Zr2LaKO6 (P4/mmm, #123) by DFT (PBE) (remark: doubtful) -> ΔEf -3.18 eV atom⁻¹
Sn2S3Se (Pmc2_1, #26), +2.4% uniaxial deformation along [010], cell otherwise fixed by DFT (LDA) -> effective mass of electrons 0.31 m0
GaAlAg2Se4 (I-42m, #121) by DFT (PBE) -> energy relative to the I-4 ordering 33.31 meV atom⁻¹
YLaO3 (P3m1, #156), ε_biax = -3.6% in the (11-20) plane by DFT (PBE) -> strain along the (11-20) plane normal 3.849 %
Ge6SSe2Te3 (C2), -1% biaxial strain in the (001) plane by HSE06@PBE (remark: doubtful: the step to a band edge, which was taken from another method's bands, may not hold here) -> computed Eg^dir 0.586 eV
Ti7ZrSi8 (Pmmm, #47) by MACE-MPA-0 (machine-learned potential) -> V/N 14.9 Å3/atom
InGaNSb (R3m) by DFT (PBE) -> ΔEf 0.14 eV atom⁻¹
AlGaInP3 (Imm2, #44), +2% equibiaxial strain in (001), other strain components zero by PBE0@PBE -> computed bandgap energy 2.52 eV
alpha-CsCl (Pm-3m), +0.75% biaxial strain in the (111) plane by DFT (PBEsol) (remark: without LO-TO splitting) -> ω_max(Γ) 96 cm-1; vs experimental value: CsCl (Pm-3m): highest zone-centre phonon 101 cm⁻¹ (film, far-infrared transmission)
Cu7InO4 (C2/m, #12) by MACE-MPA-0 (machine-learned potential) -> minimum optical phonon frequency ω_min at the Γ point (imaginary modes negative) 36.91 cm-1
ZrCu (Cm, #8), ε_biax = -2% in the (100) plane by EAM (force field) (remark: doubtful: it relaxed to a cell whose proportions differ from the given one's by over 8%) -> strain energy 6.437 meV atom⁻¹, avg. in-plane stress (+ = tension) -2.698 GPa
W3MoSe8 (Pmm2), +2% biaxial strain in the (010) plane by PBE+D3(BJ) -> V/N 20.4 Å3/atom